Calculated properties

Within BEEF-vdW, orthorhombic Zr2Nb2BiSb (space group Cmcm) (remark: doubtful: it includes the strain energy of another functional's geometry) is found to have a ΔE_f of -0.30 eV/atom.

Ga substituting for Zn in monoclinic La6Ru2Zn (space group C2/m) (on 1 of 4 sublattice sites) was studied in SOGGA (remark: doubtful: it includes the strain energy of another functional's geometry), where its substitution energy E_sub equals -0.63 eV.

Within PBEsol, the (100) tetragonal NbPd4 surface (space group I4/m) (9.4 Å thick layer) is found to have an E_surf of 2.31 J m-2.

Within r2SCAN, a neutral Sn vacancy (4-fold site) in Sr2Cu4GaSn3 (space group P-4m2) (30-atom cell, from the pure elements) (remark: doubtful) is found to have a formation enthalpy of 1.67 eV.

A neutral Hg vacancy (4-fold site) in monoclinic Hg2TeBr3 (space group P2_1/c) (24-atom supercell) was studied in PBE0, where its calculated largest energy gap near the Fermi level equals 2.777 eV and its calculated E_LUMO − E_HOMO equals 2.777 eV. As measured, undoped Hg2TeBr3 (P21/c) has a band gap of 2.03 eV (optical absorption edge).

Within PBEsol, Cu substituting for Os in NpOs2Si2 (space group I4/mmm) (1 in 10) is found to have an a-axis length of 4.081 Å, a length of lattice vector c of 9.694 Å, an average nearest-neighbor distance at the 4-coordinate dopant site of 2.383 Å and an atomic volume change ΔΩ/Ω_0 of -0.595 %.

the (0001) trigonal Pt2NiCu9 surface (space group P-3m1) (6.3 Å thick layer) was studied in r2SCAN+rVV10, where its E_surf equals 1.86 J m-2.

Within PBEsol, orthorhombic MoCoNi2 (space group Cmcm) is found to have a lowest optical phonon frequency at Γ (imaginary shown as negative) of 115.2 cm⁻¹.